{"formula": "monoclinic As5B6Sb", "sg": "Pm, #6", "xc": "PET-OMat-S (machine-learned potential)", "shear modulus (Hill average) [GPa]": 107.1, "Young's modulus (Hill average) [GPa]": 247.2, "Poisson's ratio (Hill average)": 0.154, "Vickers hardness (empirical estimate) [GPa]": 16.18, "longitudinal speed of sound in a polycrystal [km/s]": 7.038, "transverse speed of sound in a polycrystal [km/s]": 4.502}
{"formula": "Pb2ZnSnSe2S2", "sg": "Pm", "xc": "DFT-HSE06", "remark": "doubtful: it includes the strain energy of another functional's geometry", "formation energy [eV per atom]": -0.49}
{"formula": "TaRhCoZn", "sg": "F-43m", "xc": "WC", "volume [Å³ per atom]": 13.6}
{"formula": "tetragonal CrNb5W4", "sg": "P4/mmm, #123", "xc": "DFT-r2SCAN", "volume [Å³ per atom]": 16.4}
{"formula": "cubic Mn4SSe3", "sg": "P-43m, #215", "xc": "DFT-PBEsol", "remark": "not the ground state", "magnetic moment [μB per atom]": 2.40}
{"formula": "VWMn4", "sg": "P-3m1", "xc": "MACE-MPA-0 (machine-learned potential)", "formation energy [eV per atom]": -0.16}
{"formula": "monoclinic As4BGaK6", "sg": "C2, #5", "xc": "vdW-DF-C09", "electron effective mass [electron masses]": 0.33}
{"formula": "rhombohedral InSc2Se", "sg": "R3m, #160", "xc": "RPA@r²SCAN", "formation energy [eV per atom]": -1.02}
{"formula": "trigonal zinc oxide", "sg": "P3m1, #156", "case": "+2.4% (0001) biaxial strain", "xc": "DFT-r2SCAN", "onset of strong absorption (10 per μm) [eV]": 3.049, "reflectance at 589 nm [%]": 12.65, "refractive index at 589 nm": 2.046, "extinction coefficient at 589 nm": 0.301, "refractive index at 193 nm": 2.010, "extinction coefficient at 193 nm": 0.458, "measured": "unstrained ZnO (P63mc): refractive index = 2.01 (approximate)"}
{"formula": "Ti8Co3Cu5", "sg": "P4mm", "xc": "DFT-HSE06", "remark": "doubtful", "formation energy [eV per atom]": -0.16}
{"formula": "WC-type niobium nitride", "case": "pressure: 1.5 GPa", "xc": "PET-MAD-S 1.6 (machine-learned potential)", "volume [Å³ per atom]": 10.9, "measured": "NbN (P-6m2) at ambient pressure: volume = 10.44 Å³/atom (diffraction)"}
{"formula": "rhombohedral AsSc2Te", "sg": "R-3m, #166", "xc": "DFT-r2SCAN", "lattice constant a [Å]": 3.981, "lattice constant c [Å]": 20.05, "density [g/cm³]": 5.293, "mean distance to the nearest neighbour [Å]": 2.777, "shortest distance from Sc to its first shell of neighbours [Å]": 2.706, "longest distance from Sc to its first shell of neighbours [Å]": 2.991}
{"formula": "tetragonal AsBiCd2Cs2", "sg": "P4mm, #99", "xc": "DFT-PBEsol", "density of states within about 0.2 eV of the Fermi level [states/eV per atom]": 0.074}
{"formula": "tetragonal Li10O9Zn4", "sg": "P4_2/nmc, #137", "case": "+1.5% (001) biaxial strain", "xc": "DFT-r2SCAN", "hole mass (harmonic mean over directions) [m_e]": 1.809, "energy relative to the unstrained cell [meV/atom]": 2.555, "mean in-plane stress, positive in tension [GPa]": 2.861}
{"formula": "tetragonal MgSe2Zn", "sg": "I-42d, #122", "xc": "WC", "formation energy [eV per atom]": -0.93}
{"formula": "Nb6GaPb", "sg": "Pm-3", "xc": "AM05", "volume [Å³ per atom]": 17.9}
{"formula": "orthorhombic Al2As3N3P4", "sg": "Amm2, #38", "xc": "rVV10", "remark": "doubtful", "density of states within about 0.4 eV of the Fermi level [states/eV per atom]": 0.283}
{"formula": "tetragonal Hf3O8Zr", "sg": "I-42m, #121", "case": "-2% (001) biaxial strain", "xc": "DFT-r2SCAN", "remark": "doubtful", "hole mass (harmonic mean over directions) [m_e]": 1.264}
{"formula": "BaPd2S4", "sg": "P21/m", "case": "-1.6% biaxial strain in the (001) plane", "xc": "DFT-r2SCAN", "electron effective mass [electron masses]": 0.82}
{"formula": "orthorhombic AgAlCuNi", "sg": "Pmmm, #47", "xc": "EAM (force field)", "remark": "doubtful: it relaxed to a cell whose proportions differ from the given one's by over 8%; without LO-TO splitting", "highest zone-center phonon [cm⁻¹]": 280}
{"formula": "orthorhombic Pb2S3SeSn2", "sg": "Cmmm, #65", "xc": "DFT-HSE06", "volume [Å³ per atom]": 26.2}
{"formula": "tetragonal Mn2PdTa3", "sg": "P4/mmm, #123", "xc": "MACE-MPA-0 (machine-learned potential)", "remark": "without LO-TO splitting", "highest zone-center phonon [cm⁻¹]": 213}
{"formula": "tetragonal Cs3O4Os", "sg": "I4/mmm, #139", "xc": "WC", "remark": "doubtful: it includes the strain energy of another functional's geometry", "formation energy [eV per atom]": -1.39}
{"formula": "TaFe3", "sg": "Fm-3m", "xc": "DFT-HSE06", "density of states within about 0.4 eV of the Fermi level [states/eV per atom]": 0.594, "spin polarisation near the Fermi level [%]": -13.68, "largest spin moment on one atom [μB]": 3.153}
{"formula": "hexagonal GaSiTi6", "sg": "P-6m2, #187", "xc": "PET-OMAD-S (machine-learned potential)", "remark": "without LO-TO splitting", "highest zone-center phonon [cm⁻¹]": 317}
{"formula": "monoclinic S4SrTl2Zn2", "sg": "C2/m, #12", "xc": "DFT-PBEsol", "transverse speed of sound in a polycrystal [km/s]": 1.428, "elastic Debye temperature [K]": 164.2}
{"formula": "tetragonal AgCu8", "sg": "I4/mmm, #139", "xc": "DFT-r2SCAN", "density of states within about 0.2 eV of the Fermi level [states/eV per atom]": 0.284}
{"formula": "Ir2Co7Ni", "sg": "P3m1", "case": "at 5 GPa", "xc": "PET-OMat-S (machine-learned potential)", "volume [Å³ per atom]": 11.5}
{"formula": "ScTe2", "sg": "Immm", "xc": "DFT-r2SCAN", "lattice constant a [Å]": 4.004, "lattice constant b [Å]": 5.967, "lattice constant c [Å]": 13.84, "density [g/cm³]": 6.030, "mean distance to the nearest neighbour [Å]": 2.914, "shortest distance from Sc to its first shell of neighbours [Å]": 2.892}
{"formula": "monoclinic Hf2NiSi2", "sg": "C2/m, #12", "xc": "PET-OMat-S (machine-learned potential)", "shear modulus (Hill average) [GPa]": 95.63, "Young's modulus (Hill average) [GPa]": 240.7, "Poisson's ratio (Hill average)": 0.258, "longitudinal speed of sound in a polycrystal [km/s]": 5.410, "transverse speed of sound in a polycrystal [km/s]": 3.088, "elastic Debye temperature [K]": 408.7}
{"formula": "trigonal C6Nb3Ti2W", "sg": "P-3m1, #164", "xc": "DFT-HSE06", "volume [Å³ per atom]": 10.5}
{"formula": "Hf4TaN4", "sg": "I4/m", "xc": "DFT-r2SCAN", "density [g/cm³]": 14.04, "mean distance to the nearest neighbour [Å]": 2.216, "lattice constant a [Å]": 7.023, "lattice constant c [Å]": 4.562, "mean distance from the Ta site to its 4 nearest neighbours [Å]": 2.223}